First-principles data

Zr2RhNiCu2In2 (P-4m2) / DFT (r2SCAN) / density: 8.926 g/cm³ / mean distance to the nearest neighbour: 2.753 Å / lattice constant a: 4.512 Å / lattice constant c: 6.405 Å / mean distance from the Rh site to its 8 nearest neighbours: 2.786 Å
Y3PdAg2 (P4/mmm, no. 123) / DFT (r2SCAN) / density: 7.078 g/cm³ / mean distance to the nearest neighbour: 3.081 Å / lattice constant a: 3.559 Å / lattice constant c: 10.90 Å / mean distance from the Pd site to its 8 nearest neighbours: 3.039 Å
Ba2AgIn2O6 (C2/m, no. 12) / DFT (r2SCAN) / density: 5.333 g/cm³ / mean distance to the nearest neighbour: 2.171 Å / lattice constant a: 12.30 Å / lattice constant b: 6.015 Å / lattice constant c: 6.196 Å / β of the conventional cell: 105.9 °
Cd3STe2 (Imm2, no. 44) / DFT-PBEsol / density: 5.619 g/cm³ / mean distance to the nearest neighbour: 2.625 Å / lattice constant a: 4.438 Å / lattice constant b: 13.33 Å / lattice constant c: 6.239 Å / mean distance from the Cd site to its 4 nearest neighbours: 2.719 Å
NbMoSi2C4 (P3m1), P3m1 order with 20% unlike pairs / DFT (r2SCAN) / density: 5.100 g/cm³ / mean distance to the nearest neighbour: 1.941 Å / lattice constant a: 3.174 Å / lattice constant c: 21.88 Å
C10H10Br4N2Zn (P2_1/c, no. 14) / r2SCAN+D3(BJ) / density: 2.468 g/cm³ / mean distance to the nearest neighbour: 1.337 Å / lattice constant a: 7.824 Å / lattice constant b: 20.49 Å / lattice constant c: 9.614 Å / β of the conventional cell: 108.5 ° [experiment: a = 7.803, b = 20.594, c = 9.76 Å (single crystal, 173 K, single-crystal X-ray diffraction, on the paper's own axes)]
ordered Ta0.5Nb0.5STe (P3m1, no. 156) / r2SCAN+D3(BJ) / density: 7.111 g/cm³ / mean distance to the nearest neighbour: 2.605 Å / lattice constant a: 3.500 Å / lattice constant c: 26.11 Å / mean distance from the Nb site to its 6 nearest neighbours: 2.573 Å
TiSeTe (P3m1, no. 156) / rev-vdW-DF2 / density: 5.787 g/cm³ / mean distance to the nearest neighbour: 2.622 Å / lattice constant a: 3.631 Å / lattice constant c: 6.396 Å / mean distance from the Ti site to its 6 nearest neighbours: 2.665 Å [experiment: TiSeTe (CdI2 type, P-3m1): density 5.79 g/cm³ (X-ray diffraction)]
CoRh3Sb4S4 (R3, no. 146) / hybrid DFT (HSE06) / density: 7.670 g/cm³ / mean distance to the nearest neighbour: 2.417 Å / lattice constant a: 8.440 Å / lattice constant c: 10.35 Å / mean distance from the Sb site to its 4 nearest neighbours: 2.539 Å
Rb2TiCl5 (P4/mmm) / DFT (r2SCAN) / density: 2.652 g/cm³ / mean distance to the nearest neighbour: 2.683 Å / lattice constant a: 7.182 Å / lattice constant c: 4.807 Å / mean distance from the Cl site to its first shell of neighbours: 2.412 Å
Ag2Zn3Tl3 (R32, no. 155) / DFT (r2SCAN) / density: 10.21 g/cm³ / mean distance to the nearest neighbour: 2.780 Å / lattice constant a: 7.832 Å / lattice constant c: 9.417 Å / mean distance from the Tl site to its 14 nearest neighbours: 3.236 Å
Zr3Si (Pm-3m) / DFT (r2SCAN) / density: 6.279 g/cm³ / mean distance to the nearest neighbour: 3.044 Å / lattice constant a: 4.305 Å / mean distance from the Zr site to its 12 nearest neighbours: 3.044 Å
MnFe3P4 (Pmm2) / DFT-PBEsol / density: 6.562 g/cm³ / mean distance to the nearest neighbour: 2.291 Å / lattice constant a: 2.738 Å / lattice constant b: 3.840 Å / lattice constant c: 8.338 Å / mean distance from the P site to its 2 nearest neighbours: 2.294 Å
Sr2GeO2Te2 (C2/m, no. 12) / DFT (r2SCAN) / density: 5.443 g/cm³ / mean distance to the nearest neighbour: 2.327 Å / lattice constant a: 11.96 Å / lattice constant b: 4.108 Å / lattice constant c: 7.758 Å / β of the conventional cell: 121.1 °
MoCo2Ti (P4/mmm, no. 123), at 10 gigapascals / DFT (r2SCAN) / density: 8.896 g/cm³ / mean distance to the nearest neighbour: 2.560 Å / shortest distance from Mo to another atom: 2.560 Å
TaNb4MoC3 (Cm, no. 8) / DFT (r2SCAN) / density: 9.173 g/cm³ / mean distance to the nearest neighbour: 2.167 Å / lattice constant a: 16.18 Å / lattice constant b: 3.117 Å / lattice constant c: 4.913 Å / β of the conventional cell: 90.07 °
HfPt3Zn2 (P4/mmm, no. 123) / DFT-PBEsol / density: 16.47 g/cm³ / mean distance to the nearest neighbour: 2.680 Å / lattice constant a: 2.934 Å / lattice constant c: 10.47 Å / mean distance from the Hf site to its 12 nearest neighbours: 2.868 Å
NaBaCdSb (P4/nmm, no. 129) / DFT (r2SCAN) / density: 4.913 g/cm³ / mean distance to the nearest neighbour: 3.448 Å
CrTa2NbN4 (R3m, no. 160) / DFT (r2SCAN) / density: 11.30 g/cm³ / mean distance to the nearest neighbour: 2.155 Å / lattice constant a: 3.070 Å / lattice constant c: 30.39 Å / mean distance from the Ta site to its 6 nearest neighbours: 2.179 Å
PtNi2Ge (I-4m2, no. 119) / DFT (r2SCAN) / density: 12.78 g/cm³ / mean distance to the nearest neighbour: 2.588 Å / lattice constant a: 3.741 Å / lattice constant c: 7.153 Å / mean distance from the Ge site to its 12 nearest neighbours: 2.607 Å
LaPdSn2 (P4/nmm, no. 129) / DFT-PBEsol / density: 8.100 g/cm³ / mean distance to the nearest neighbour: 2.968 Å / lattice constant a: 4.514 Å / lattice constant c: 9.715 Å / mean distance from the La site to its 12 nearest neighbours: 3.303 Å
Ca3MgZn2N2P2 (Pm, no. 6) / DFT (r2SCAN) / density: 3.429 g/cm³ / mean distance to the nearest neighbour: 2.172 Å / lattice constant a: 6.529 Å / lattice constant b: 3.695 Å / lattice constant c: 7.665 Å / β of the conventional cell: 107.0 °
Mn3Pt4In (I4/mmm) / DFT-PBEsol (remark: not the ground state) / density: 14.64 g/cm³ / mean distance to the nearest neighbour: 2.697 Å / lattice constant a: 4.059 Å / lattice constant c: 14.60 Å / mean distance from the Pt site to its 12 nearest neighbours: 2.776 Å
zirconium silicate (ZrSiO4) (R-3m, no. 166) / DFT (r2SCAN) / density: 5.383 g/cm³ / mean distance to the nearest neighbour: 1.939 Å / lattice constant a: 3.574 Å / lattice constant c: 15.34 Å / mean distance from the Si site to its 8 nearest neighbours: 2.024 Å [experiment: ZrSiO4 (tetragonal, I41/amd): density 4.56 g/cm³ (293 K)]
KHCl2 (I4/mcm, no. 140) / r2SCAN+rVV10 / density: 2.046 g/cm³ / mean distance to the nearest neighbour: 1.967 Å / lattice constant a: 6.860 Å / lattice constant c: 7.658 Å / shortest distance from K to another atom: 3.211 Å
PbIn2O4 (R-3m) / r2SCAN+rVV10 / density: 7.438 g/cm³ / mean distance to the nearest neighbour: 2.125 Å / lattice constant a: 3.718 Å / lattice constant c: 28.02 Å / mean distance from the Pb site to its 6 nearest neighbours: 2.532 Å
PuPd2Si2 (I4/mmm, no. 139) / DFT-PBEsol / density: 10.28 g/cm³ / mean distance to the nearest neighbour: 2.526 Å / lattice constant a: 4.022 Å / lattice constant c: 10.25 Å / mean distance from the Pd site to its 4 nearest neighbours: 2.449 Å
SrTi2ZrO6 (P4/mmm, no. 123) / DFT-PBEsol / density: 5.402 g/cm³ / mean distance to the nearest neighbour: 2.060 Å / lattice constant a: 3.859 Å / lattice constant c: 7.649 Å / mean distance from the Ti site to its 6 nearest neighbours: 1.928 Å
TiAu2Zn (P4/mmm) / DFT (r2SCAN) / density: 12.92 g/cm³ / mean distance to the nearest neighbour: 2.758 Å / lattice constant a: 3.038 Å / lattice constant c: 7.065 Å / mean distance from the Zn site to its 12 nearest neighbours: 2.835 Å
Sn6Ge7Pb3 (Pm, no. 6) / DFT (r2SCAN) / density: 6.216 g/cm³ / mean distance to the nearest neighbour: 2.645 Å / lattice constant a: 7.650 Å / lattice constant b: 4.403 Å / lattice constant c: 14.61 Å / β of the conventional cell: 90.25 °
Cs2SnCl5Br (I4mm, no. 107) / DFT (r2SCAN) / density: 3.614 g/cm³ / mean distance to the nearest neighbour: 2.756 Å / lattice constant a: 7.512 Å / lattice constant c: 10.45 Å / mean distance from the Sn site to its 6 nearest neighbours: 2.483 Å
CuBiS2 (R-3m) / DFT (r2SCAN) / density: 7.044 g/cm³ / mean distance to the nearest neighbour: 2.655 Å / lattice constant a: 3.890 Å / lattice constant c: 18.17 Å / mean distance from the Cu site to its 6 nearest neighbours: 2.596 Å [experiment: CuBiS2 (emplectite, Pnma): density 6.38 g/cm³ (298 K)]